Simulation summary

compound  space group  functional  remark  E_form [eV/atom]  experiment
InB2NSb2  P3m1  DFT-LDA  -  0.1  -
MgCoGe  P4/nmm  HSE  -  -0.1  -
Ir2Cu4Al  C2/m  GGA-PBEsol  -  -0.2  -
Al3 Ca3 O14 Sb1 Sn2  P321  r²SCAN  -  -2.6  -
SrAg2Te2  P-3m1  DFT-LDA  doubtful: it includes the strain energy of another functional's geometry  -0.7  -
La5Sb3  P63/mcm  SCAN  doubtful: it includes the strain energy of another functional's geometry  -1.1  formation enthalpy -853.7 kJ/mol (300 K, direct-reaction isoperibol calorimetry)
Ni2 Ru1 Sc4 Zn1  R-3m  MACE-MPA-0 (machine-learned potential)  -  -0.5  -
Al3GaGe4Se4  R-3m  DFT-LDA  -  -0.4  -
Cs2UO4  I4/mmm  GAM  -  -2.4  formation enthalpy -458.9 kcal/mol
Au2 In1 Mn1  Pmmm  r²SCAN  -  -0.2  -
Fe1 Ni1 Pd2  P4/mmm  HSE  doubtful: it includes the strain energy of another functional's geometry  -0.3  -
Ba1 F10 Ga2 Sr1  Imm2  r²SCAN  -  -3.4  -
Ir4 Ta3 Ti1  P4/mmm  GGA-PBEsol  -  -0.7  -
Au5 Hf1  Cmmm  r²SCAN  -  -0.3  -
ScSe2  Pmmn  r²SCAN  -  -1.5  -
double perovskite Sr2TiMoO6  Fm-3m  LAK  -  -3.1  -
Ba2 Pd3  R-3m  vdW-DF  doubtful: it includes the strain energy of another functional's geometry  -0.7  -
Mg2SnSe4  I-42m  SG4  -  -0.8  -
Ge1 Pb3 Sn2  P3m1  HSE  doubtful: it includes the strain energy of another functional's geometry  0.2  -
Au1 In1 Se2  I-42d  PET-MAD-S 1.6+D3(BJ) (machine-learned potential)  -  -0.3  -
Pt1 S1 Se3 Te2 Zr2  Cm  rev-vdW-DF2  -  -0.9  -
Ni5 Sc4 Ti1  P4/mmm  r²SCAN  -  -0.5  -
Br2 I4 Nb1 Tl2  I4/mmm  rVV10  doubtful: it includes the strain energy of another functional's geometry  -0.9  -
Ag6 Cu3 In2  C2/m  GGA-PBEsol  -  0.0  -